[HISS] ordered CdS0.75Te0.25 (Pmn2_1): V/N = 27 A^3/atom
[MACE-MPA-0 (machine-learned potential)] SnPbSSe (Cm): V/N = 28 A^3/atom
[PET-MAD-S 1.6 (machine-learned potential)] Mg3AuZn2 (P4/mmm): softest optical mode frequency at q = 0 (negative if unstable) = 76.54 1/cm
[HSE06 hybrid DFT] GeSi5 (Imm2), -1.5% uniaxial deformation along [010]: theoretical lowest direct band-gap energy E_dir = 1.632 eV
[DFT (PBEsol)] LaPdMnGe2 (I-4m2), -1% biaxial strain in the (110) plane: magnetization M = 0.7 μB/atom
[BEEF-vdW] MoFe2Rh (I4/mmm) (remark: doubtful): ΔEf = 0.0 eV/atom
[DFT-LDA] RuIr5 (Cmmm), +3% biaxial strain in the (001) plane, other dimensions held: theoretical energy gap = 0.0 eV
[LDA+SOC] InBN2 (P-4m2): effective mass of electrons = 0.17 m_0
[SOGGA11-X] NaSe (P6_3/mmc): V/N = 26 A^3/atom
[LAK] CaPdTe (F-43m): theoretical energy gap = 0.4 eV
[HSE06 hybrid DFT] SrLaCu (Cmcm): theoretical energy gap = 0.0 eV
[DFT (PBEsol)] Cs2La2ZnCdSe6 (Amm2), on the lattice of Cs2La2ZnCdTe6: theoretical energy gap = 1.9 eV
[r²SCAN+D3(BJ)] AlBrI2 (Cm): theoretical energy gap = 2.9 eV
[DFT (PBEsol)] Co2PtPd (P4/mmm): vL (polycrystal) = 5.330 km/s, S-wave velocity of the polycrystalline material = 2.899 km/s, elastic Debye temperature θD = 411.4 K
[PET-OMat-S (machine-learned potential)] GaAlAsSb (R3m), [11-20], [0001] shear strain component = +3% (remark: without LO-TO splitting): highest phonon wavenumber at q = 0 (without LO–TO splitting) = 352 1/cm
[HSE06 hybrid DFT] L12 Au3Cu: ΔEf = -0.1 eV/atom; vs experiment: Au3Cu (phase not stated): formation enthalpy -16.1 kJ/mol, or -0.0417 eV/atom (298 K)
[DFT (PBEsol)] cubic Laves phase ZrCo2, -1.6% uniaxial deformation along [001]: ρ0 × λ (∥ c) = 8.339 10⁻¹⁶ Ω m², total energy per atom referenced to zero strain = 2.322 meV atom⁻¹, uniaxial stress (+ tensile, − compressive) = -3.537 GPa
[HISS+SOC] AgLi2AsS4 (I-42m): theoretical energy gap = 3.0 eV
[r2SCAN meta-GGA] beta-SrCN2 (R-3m) (remark: without LO-TO splitting): highest phonon wavenumber at q = 0 (without LO–TO splitting) = 2071 1/cm
[r²SCAN-L] SrTa2O6 (C2/m), [100], [010] shear strain component = +2.4%: theoretical energy gap = 4.3 eV; vs experiment: unstrained SrTa2O6 (Pnma): band gap 4.4 eV (powder, diffuse-reflection absorption spectroscopy)
[r2SCAN meta-GGA] Ti2Rh (I4/mmm), -1.2% biaxial strain parallel to (001) (remark: doubtful: the average over energy may be far from the value at the Fermi level itself, and can even change the other way): mean density of states in a window of roughly ±0.2 eV centred on EF = 0.417 states/eV per atom
[r²SCAN-L] VFeCoZn (F-43m): V/N = 11 A^3/atom
[HSE06 hybrid DFT] InAl4P3As2 (R3m), under 3 GPa: theoretical lowest direct band-gap energy E_dir = 2.717 eV
[DFT (PBEsol)] Mg3Zn3S4Te2 (P3m1) (remark: doubtful: the gap is so narrow that the bands may be crossed or inverted): theoretical energy gap = 0.1 eV